CdPd3O4 [Pm-3n] was studied in r2SCAN, where its atomic volume equals 11.9 A^3/atom. In the lab, CdPd3O4 (Pm-3n) shows a volume of 11.83 Å³/atom (diffraction).
Within r2SCAN, tetragonal Zr$_{4}$ON [I4$_{1}$md, no. 109] is found to have an atomic volume of 16.1 A^3/atom.
Within r2SCAN+rVV10, LaBi5O9 [Cm] is found to have an atomic volume of 16.4 A^3/atom.
Within r2SCAN+rVV10, orthorhombic silver tetraiodozincate [Pmn2$_{1}$, no. 31] is found to have an atomic volume of 34.8 A^3/atom.
Within r2SCAN, orthorhombic Si$_{2}$CN$_{4}$ [Aea2, no. 41] is found to have an atomic volume of 13.2 A^3/atom.
Within r2SCAN, trigonal PdNi$_{2}$Sb$_{6}$ [P-31m, no. 162] is found to have an atomic volume of 22.1 A^3/atom.
Within r2SCAN+U, LaCo3O6 [C2/m] is found to have an atomic volume of 11.6 A^3/atom.
Within r2SCAN, tetragonal GaBe$_{2}$CuSe$_{4}$ [I-42m, no. 121] is found to have an atomic volume of 19.4 A^3/atom.
cubic Cr$_{5}$AlS$_{8}$ [F-43m, no. 216] was studied in r2SCAN, where its atomic volume equals 18.2 A^3/atom.
CsTiBr3 [C2/m] was studied in r2SCAN+U+rVV10, where its atomic volume equals 32.3 A^3/atom. Experimentally, CsTiBr3 (P63/mmc) has a volume of 32.27 Å³/atom (diffraction).
Within r2SCAN+U, hexagonal Mo$_{3}$Mg$_{2}$O$_{8}$ [P6$_{3}$mc, no. 186] is found to have an atomic volume of 11.4 A^3/atom. Measurements on it find a volume of 10.93 Å³/atom (293 K, diffraction).
monoclinic In$_{2}$Se$_{2}$S [C2/m, no. 12] was studied in r2SCAN+rVV10, where its atomic volume equals 27.1 A^3/atom.
BiInO4 [P2/c] was studied in r2SCAN, where its atomic volume equals 13.1 A^3/atom.
Within r2SCAN, xenotime ytterbium phosphate is found to have an atomic volume of 11.6 A^3/atom. Experimentally, it has a volume of 11.52 Å³/atom (diffraction).
rhombohedral UFeBa$_{3}$S$_{6}$ [R-3c, no. 167] was studied in r2SCAN+rVV10, where its atomic volume equals 25.5 A^3/atom.
Within r2SCAN, Np(P2S6)2 [I41/a] is found to have an atomic volume of 25.1 A^3/atom. Experimentally, it has a volume of 23.77 Å³/atom (100 K, diffraction).